First-principles data

B20 MnGe (+0.75% biaxial strain in the (001) plane) was studied in GGA-PBEsol, where its density equals 8.169 g/cm³, its mean distance to the nearest neighbour equals 2.393 Å, its shortest distance from Ge to its first shell of neighbours equals 2.393 Å, its longest distance from Ge to its first shell of neighbours equals 2.917 Å and its strain normal to the (001) plane equals -0.432 %. Within HSE, Ga4TeSeS2 in P3m1, trigonal is found to have a theoretical band gap of 1.27 eV. AsF5 in P63/mmc, hexagonal was studied in r²SCAN (remark: doubtful), where its hole mass (harmonic mean over directions) equals 8.247 m_e. In experiments on BP (F-43m), the bulk modulus is 173 GPa. zinc-blende BP in F-43m was studied in r2SCAN+rVV10, where its bulk modulus equals 173 GPa. FeCoB2 in I-4m2, tetragonal was studied in SevenNet-l3i5 (machine-learned potential), where its volume equals 8.0 Å³ per atom. Nb3VO8 in Cmmm (+1.2% uniaxial strain along [001]) was studied in PET-OMat-S (machine-learned potential), where its volume equals 12.1 Å³ per atom. Within RPBE, CdScInO4 in R3m, rhombohedral (+3% uniaxial strain along [0001], other dimensions held) is found to have a hole mass (harmonic mean over directions) of 2.409 m_e. Experiment gives AlCuO2 (P63/mmc) at ambient pressure a volume of 9.99 Å³/atom (diffraction). 2H-AlCuO2 in P63/mmc, hexagonal (at 3 GPa) was studied in rigid-ion Morse (force field), where its volume equals 9.7 Å³ per atom.